Simulation summary

compound; space group; case; theory; mean atomic volume [Å³/atom]; experiment
Sr2CrSbO6; Fm-3m; -; r²SCAN+U; 12.3; -
Na4NiOF4; R3m; -; r²SCAN+U; 11.5; -
Sc3Zr3C2S4; P-6m2; -; r2SCAN; 16.2; -
Sr(PF6)2 (strontium hexafluorophosphate); P-4m2; -; r²SCAN+rVV10; 13.6; -
CaB6 (calcium hexaboride); Pm-3m; no spin; r2SCAN; 10.1; CaB6 (Pm-3m): volume = 10.17 Å³/atom (diffraction)
NaNbO3 (sodium niobate); P6_3/m; -; r2SCAN; 13.4; NaNbO3 (Pbcm): volume = 11.89 Å³/atom (diffraction)
NbI5 (niobium pentaiodide); P-1; -; r²SCAN+D4; 39.8; volume = 37.95 Å³/atom (diffraction)
KCdAs; P6_3/mmc; -; HSEsol; 29.1; -